Compound, Symmetry, System, Theory, Remark, Result, experimental value
Ga3NPAs, "P3m1, trigonal", "Sb_As defect (site 1 of 2), 1 in 8", PBEsol, -, computed gap between the highest occupied and lowest unoccupied levels 0.000 eV, -
Ni2Mo3O8, "P63mc, hexagonal", -, AM05, doubtful: a label or description may not fit the structure that was computed, DOS near E_F (about ±0.4 eV) 0.450 states/eV per atom; degree of spin polarisation around E_F -40.83 %; maximum local spin moment 1.454 μ_B, "ordered moment = 1.47 μB (hexagonal, polar honeycomb M2Mo3O8 type, single crystal, for Ni, 2 K, single-crystal neutron diffraction)"
ordered Mg0.25Cd0.25Zn0.5O, "Pmm2, orthorhombic", "Vac_Zn^0 defect, 32-atom cell", TM, -, total spin moment per cell 1.988 μ_B; maximum local spin moment 0.237 μ_B, -
YHfCu4(101), "P4/mmm, tetragonal", 9.3 Å film, AM05, -, electron work function 3.8 eV, -